HSE06 run on MnPtTe2 [Pmma] finished: net magnetization = 0.95 μ_B/atom
PBE run on CoPdPtNi2 [Pm], 1/1 superlattice finished: net magnetization = 0.74 μ_B/atom
LDA run on Co4NiCu3 [P2] finished: net magnetization = 0.85 μ_B/atom
PBE run on CoIr [P-6m2], 3/3 superlattice finished: net magnetization = 0.83 μ_B/atom
PBE+D2 run on CoAg [P-6m2] finished: net magnetization = 0.87 μ_B/atom
PBE run on VMoSSeTe2 [P3m1], 2 + 2 superlattice finished: net magnetization = 0.13 μ_B/atom
LDA run on MnCrRhCo [P4/nmm], 1 + 1 superlattice finished: net magnetization = 1.68 μ_B/atom
PBEsol run on Mn3Fe3SnGe [P3m1], 2/2 superlattice (remark: doubtful) finished: net magnetization = 1.34 μ_B/atom
LDA run on Ta2MoCo [Fm-3m] finished: net magnetization = 0.18 μ_B/atom
r2SCAN+rVV10 run on CrSe2, sheet, two layers, turned 180°, Se over Cr finished: net magnetization = 0.77 μ_B/atom
r2SCAN+rVV10 run on CrPCl, 2D sheet, bilayer, one layer rotated by 180°, P directly above Cl finished: net magnetization = 0.67 μ_B/atom
r2SCAN run on iron(II) iodide, 2D sheet, bilayer, 0° twist, I atop Fe finished: net magnetization = 1.33 μ_B/atom
RPBE run on Mn2CoNiSi2 [P-3m1], 2/2 superlattice finished: net magnetization = 0.80 μ_B/atom
LDA run on MnFe2Co [Pmmm] finished: net magnetization = 2.02 μ_B/atom
PBE run on IrNiCu2 [P3m1] finished: net magnetization = 0.21 μ_B/atom
PBEsol run on TaCo3 [I4/mmm] finished: net magnetization = 0.50 μ_B/atom
r2SCAN run on CoNi2Cu3 [P3m1] finished: net magnetization = 0.46 μ_B/atom
PBE run on YMnCo [Imma] finished: net magnetization = 0.87 μ_B/atom
PW91 run on FeCoPdNi [Pmmm] finished: net magnetization = 1.38 μ_B/atom [lab value: Fe0.25Co0.25Ni0.25Pd0.25 (alloy, Fm-3m): saturation moment per atom = 1.458 μB (50 K, isothermal magnetization curve)]
PBE run on Fe4NiPtB6 [Amm2], 1 + 1 superlattice finished: net magnetization = 0.23 μ_B/atom
PBEsol run on AlZnFe2Co4 [P4/mmm], 1/1 superlattice finished: net magnetization = 1.15 μ_B/atom
PBEsol run on Fe2SbTe [P-6m2] finished: net magnetization = 0.58 μ_B/atom
RPBE run on Co2NiPtCu4 [P4mm], 1/1 superlattice finished: net magnetization = 0.52 μ_B/atom
PBEsol run on VS2, sheet, two layers, turned 180°, S over S finished: net magnetization = 0.20 μ_B/atom
r2SCAN run on FePt2Ni [P4/mmm] finished: net magnetization = 1.29 μ_B/atom
LDA run on Mn6ZnHgCN [P4mm], 1 + 1 superlattice finished: net magnetization = 1.31 μ_B/atom
PBEsol run on MnFeCo2Pt2Ni2 [P4mm], 1/1 superlattice finished: net magnetization = 1.38 μ_B/atom
WC run on FeCoNi [Pmm2], 1/1 superlattice finished: net magnetization = 1.57 μ_B/atom [lab value: Fe0.3333Co0.3333Ni0.3333 (alloy, Fm-3m): saturation moment per atom = 1.7 μB (5 K, SQUID magnetometry)]
TPSS run on SrCo2As2 [I4/mmm] finished: net magnetization = 0.22 μ_B/atom
PBE run on cobalt [Fm-3m] finished: net magnetization = 1.68 μ_B/atom [lab value: saturation moment per atom = 1.745 μB (cubic, 0 K, absolute saturation)]
PBEsol run on MnFe6Co [Amm2] finished: net magnetization = 2.00 μ_B/atom
revTPSS run on MnNiSTe [P3m1] (remark: doubtful) finished: net magnetization = 0.77 μ_B/atom